Simulation summary

LDA run on HfTiN2S (#107) finished: frequency of the lowest Γ-point optical mode (negative values denote imaginary frequencies) = 61.92 cm-1
HSE06 run on TiNb2Al2 (#127), constrained to the TiMo2Al2 lattice finished: calculated bandgap = 0.00 eV
rVV10 run on FeS (P4/nmm) finished: frequency of the lowest Γ-point optical mode (negative values denote imaginary frequencies) = 242.9 cm-1
r2SCAN+rVV10 run on PdSnSe3 (C2/m) finished: unit-cell edge length a = 15.34 Å, cell parameter along the b axis = 3.758 Å, c lattice constant = 9.597 Å, mass per unit volume = 5.801 g/cc, mean NN distance = 2.493 Å, lattice parameter β (conventional cell) = 107.0 degrees
PBEsol run on Y2PbSnO6 (#148) (remark: doubtful) finished: electron band mass = 1.15 mₑ
r²SCAN run on InGa2PBi2 (I-4m2) finished: mass per unit volume = 6.573 g/cc, mean NN distance = 2.629 Å, unit-cell edge length a = 4.341 Å, c lattice constant = 18.86 Å, Bi-site bond length averaged over the 4 nearest neighbours = 2.781 Å
SevenNet-0 (machine-learned potential) run on SrLuAgSe3 (#63) finished: atomic volume = 25.4 Å³/atom
AM05 run on Mn4Rh4BiSb3 (#215) finished: net magnetization = 1.15 Bohr magnetons per atom
HSE06 run on SnZrICl5 (P1) (remark: doubtful: this method may have relaxed the cell to another structure than the given one) finished: electron band mass = 1.02 mₑ
r²SCAN run on ZnO (P42/mnm) finished: calculated direct band gap = 1.207 eV; vs measured: ZnO (wurtzite, P63mc): band gap = 3.37 eV (bulk)
HSE06 run on SrTiF6 (R-3m) finished: formation energy per atom = -3.80 eV per atom
PBEsol run on hafnium titanate (HfTiO4) (#31), constrained to the HfZrO4 lattice finished: calculated direct band gap = 1.215 eV
PBEsol run on CdHg2In3Sb3S3 (#8) finished: bulk modulus B0 = 45 GPa
PBEsol run on L10 AuCu (P4/mmm) finished: frequency of the lowest Γ-point optical mode (negative values denote imaginary frequencies) = 145.8 cm-1
HSE06 run on MgPb2Br5Cl (#8) finished: calculated direct band gap = 4.279 eV
r2SCAN+rVV10 run on Ti4Mo3Ir (#47) finished: DOS within ~0.2 eV of EF = 1.098 states/eV per atom
PBEsol run on TaCo2Al (Fm-3m), -2.25% biaxial strain in the (001) plane finished: DOS within ~0.2 eV of EF = 0.608 states/eV per atom, average Fermi velocity = 2.598 10⁵ m/s, spin polarization around the Fermi energy = 9.66 %, largest single-site spin moment (m_max) = 0.873 μB, E_strained − E_unstrained = 12.27 meV atom⁻¹, average in-plane stress (tensile positive) = -5.420 GPa; vs measured: unstrained TaCo2Al (Fm-3m): ordered moment = 0.75 μB (for Co)
PBEsol run on NiPdAg2O4 (#10) finished: frequency of the lowest Γ-point optical mode (negative values denote imaginary frequencies) = 36.10 cm-1
optPBE-vdW run on GaAl2BP4 (#156), (0001)-plane biaxial strain: +1% finished: E_strained − E_unstrained = 2.228 meV atom⁻¹, average in-plane stress (tensile positive) = 1.892 GPa
HSE06 run on TaIrGe (#189), constrained to the TaNiGe lattice finished: calculated bandgap = 0.00 eV; vs measured: unstrained TaIrGe (cubic half-Heusler (LiAlSi-type), F-43m): band gap = 1.64 eV (ceramic, 300 K, UV-vis diffuse reflectance)
PET-OMat-S+D3(BJ) (machine-learned potential) run on HgCdTe2 (Cm) (remark: without LO-TO splitting) finished: highest-frequency Γ mode without LO–TO splitting = 149 cm-1
PBEsol run on Li2LaAlTe4 (#10) finished: atomic volume = 27.1 Å³/atom
PBEsol run on hexagonal palladium monotelluride finished: calculated bandgap = 0.00 eV; vs measured: band gap = 0 eV (a metal, no gap)
HSE06 run on HgZn3Te4 (#8) finished: calculated bandgap = 1.42 eV
MS1 run on WIn2AsO8 (#65) finished: formation energy per atom = -1.62 eV per atom
PET-OMat-S (machine-learned potential) run on NbW2MoC4 (#35) finished: frequency of the lowest Γ-point optical mode (negative values denote imaginary frequencies) = 191.9 cm-1
r²SCAN run on MnPtO3 (#148) finished: atomic volume = 11.3 Å³/atom
PET-MAD-S 1.6 (machine-learned potential) run on MgZnGa4O8 (#160) finished: C44 = 74.89 GPa, νH = 0.297, longitudinal sound velocity vl (polycrystalline) = 7.238 km/s, polycrystalline shear wave velocity = 3.888 km/s, elastic-constant Debye temperature TD = 595.2 K
MACE-MPA-0+D3(BJ) (machine-learned potential) run on Ag2Au2TeSe (#35) finished: elastic-constant Debye temperature TD = 133.8 K
HSE06 run on CaSb (#194) finished: calculated bandgap = 0.00 eV
r²SCAN run on Au3SbSe4 (I-42m) finished: mass per unit volume = 7.912 g/cc, mean NN distance = 2.589 Å, unit-cell edge length a = 6.011 Å, c lattice constant = 11.95 Å, Au-site bond length averaged over the 4 nearest neighbours = 2.583 Å
r²SCAN run on Pt2B (P63/mmc), +2.25% shear strain between [0001] and [11-20] (remark: without LO-TO splitting) finished: highest-frequency Γ mode without LO–TO splitting = 521 cm-1